Calculated properties

SrZrSO6 (P312), +2.4% shear strain between [11-20] and [0001] by r2SCAN (remark: without LO-TO splitting) -> highest zone-center phonon 753 cm⁻¹
SnGe2O6 (#162) by PBEsol -> electron effective mass 0.19 electron masses
LiNaRbH3 (#44) by HSE06 -> calculated band gap 3.72 eV
CdHg6S7 (R3m) by HISS -> volume 25.4 Å³ per atom
Hg3S2Se (#71), on the lattice of Cd3S2Se by vdW-DF3-opt2 -> density of states within about 0.2 eV of the Fermi level 0.463 states/eV per atom
ZnHgBe2S4 (#160) by r2SCAN -> formation energy -0.82 eV per atom
Zn2MgSe3 (#115) by PET-OMAD-S (machine-learned potential) -> shear modulus (Hill average) 21.31 GPa, Young's modulus (Hill average) 56.72 GPa, elastic constant C11 92.54 GPa, elastic constant C12 27.77 GPa, elastic constant C13 46.27 GPa, elastic constant C33 76.64 GPa
MoMgN2 (#194), +1.6% biaxial strain in the (11-20) plane by HSE03 -> calculated smallest direct gap 2.122 eV
Ca2IrAgC (P4/mmm) by SOGGA -> calculated band gap 0.00 eV
Hg3SrF8 (#221) by TASK -> electron effective mass 0.50 electron masses
Ir2Zr (#65) by MACE-MPA-0 (machine-learned potential) -> lowest optical phonon at the zone centre (negative if imaginary) 73.98 cm⁻¹
Ti2Pt2Ni2InAl (P-4m2), -0.5% uniaxial strain along [001] by OFR2 -> volume 14.5 Å³ per atom
ScTe (#129) by r2SCAN+SOC -> volume 25.7 Å³ per atom; vs expt.: ScTe (P63/mmc): volume 24.71 Å³/atom (293 K, diffraction)
CdZnMgGe3As6 (#1) by r2SCAN -> mean distance from Cd to its 4 nearest neighbours 2.596 Å
Rb2ZrCl2Br4 (C2/m), +2% uniaxial strain along [010] by PBEsol -> energy relative to the unstrained cell 0.843 meV/atom, uniaxial stress, positive in tension 0.409 GPa
CaMg5N2Bi2 (I4/mmm) by PBEsol -> bulk modulus 74 GPa